Computed values

With DFT (LDA), we obtain for tetragonal C2GePb (space group #115) (remark: without LO-TO splitting) a top zone-centre optical mode of 665 cm-1.
Calculations on wurtzite ZnTe (space group P63mc) (-1.2% biaxial strain in the (0001) plane) with DFT-PBEsol (remark: without LO-TO splitting) yield a top zone-centre optical mode of 189 cm-1. Experiment gives unstrained ZnTe (zinc blende, F-43m) a highest zone-centre phonon of 177 cm⁻¹ (single crystal, 300 K, off-resonance Raman).
Calculations on tetragonal Ag2CuRh (space group #123) with PET-OMat-S (machine-learned potential) (remark: without LO-TO splitting) yield a top zone-centre optical mode of 200 cm-1.
With DFT-PBEsol, we obtain for GaAlN2 (space group P3m1) (remark: without LO-TO splitting) a top zone-centre optical mode of 700 cm-1.
Calculations on rhombohedral Ba2IP (space group #166) with BLYP+D3(BJ) (remark: without LO-TO splitting) yield a top zone-centre optical mode of 217 cm-1.
With DFT-PBEsol, we obtain for cubic Na3Se4V (space group #217) (remark: without LO-TO splitting) a top zone-centre optical mode of 343 cm-1.
Calculations on rhombohedral B2HfNb (space group #166) with SevenNet-0 (machine-learned potential) (remark: without LO-TO splitting) yield a top zone-centre optical mode of 581 cm-1.
Calculations on AlBNP (space group P3m1) (at 2 GPa) with DFT-PBEsol (remark: without LO-TO splitting) yield a top zone-centre optical mode of 867 cm-1.
Calculations on trigonal AlBPSb (space group #156) (pressurized to 6 GPa) with DFT-PBEsol (remark: without LO-TO splitting) yield a top zone-centre optical mode of 704 cm-1.
With DFT-PBE, we obtain for cubic AlTaTiW (space group #216) (lattice parameters set to TiWMoAl values) (remark: without LO-TO splitting) a top zone-centre optical mode of 334 cm-1.
Calculations on hcp rhenium (pressurized to 4 GPa) with EAM (force field) (remark: without LO-TO splitting) yield a top zone-centre optical mode of 252 cm-1.
Calculations on zincblende aluminium phosphide (space group #216) (+1.6% equibiaxial strain in (110), other strain components zero) with GFN1-xTB (tight binding) (remark: without LO-TO splitting) yield a top zone-centre optical mode of 353 cm-1. When unstrained AlP (F-43m) is measured, the zone-centre TO phonon is 54.6 meV (300 K).
Calculations on tetragonal C3HfTi2 (space group #139) with DFT (LDA) (remark: without LO-TO splitting) yield a top zone-centre optical mode of 691 cm-1.
Calculations on B2 AgMg (space group #221) with DFT-PBEsol (remark: without LO-TO splitting) yield a top zone-centre optical mode of 209 cm-1.
With DFT-PBEsol, we obtain for fluorite-type strontium fluoride ((001)-plane biaxial strain: -2.4%) (remark: without LO-TO splitting) a top zone-centre optical mode of 308 cm-1. Experiment gives unstrained SrF2 (fluorite, Fm-3m) a highest zone-centre phonon of 383 cm⁻¹ (300 K).
Calculations on tetragonal AlCuNiTa (space group #99) with SevenNet-0 (machine-learned potential) (remark: doubtful: it relaxed to a cell whose proportions differ from the given one's by over 8%; without LO-TO splitting) yield a top zone-centre optical mode of 314 cm-1.
Calculations on rocksalt lithium chloride (space group #225) with DFT (LDA) (remark: without LO-TO splitting) yield a top zone-centre optical mode of 232 cm-1. In experiments on LiCl (Fm-3m), the highest zone-centre phonon is 201 cm⁻¹ (film, far-infrared transmission).
Calculations on rocksalt scandium arsenide ((001)-plane biaxial strain: -2.4%) with DFT-r2SCAN (remark: without LO-TO splitting) yield a top zone-centre optical mode of 272 cm-1.
Calculations on tetragonal Bi2BrLuO4 (space group #123) with PET-OMAD-S (machine-learned potential) (remark: without LO-TO splitting) yield a top zone-centre optical mode of 496 cm-1.
Calculations on orthorhombic Al3P2Sb (space group #44) with DFT-PBEsol (remark: without LO-TO splitting) yield a top zone-centre optical mode of 428 cm-1.
Calculations on trigonal CdMgSe2 (space group #156) with DFT-PBEsol (remark: without LO-TO splitting) yield a top zone-centre optical mode of 270 cm-1.
Calculations on purple plague (AuAl2) (space group Fm-3m) with DFT-PBEsol (remark: without LO-TO splitting) yield a top zone-centre optical mode of 265 cm-1.
With DFT-PBEsol, we obtain for MgZnTe2 (space group P-4m2) (-0.5% biaxial strain in the (001) plane) (remark: without LO-TO splitting) a top zone-centre optical mode of 276 cm-1.
Calculations on hexagonal HfMoN2 (space group #187) with DFT-PBEsol (remark: without LO-TO splitting) yield a top zone-centre optical mode of 551 cm-1.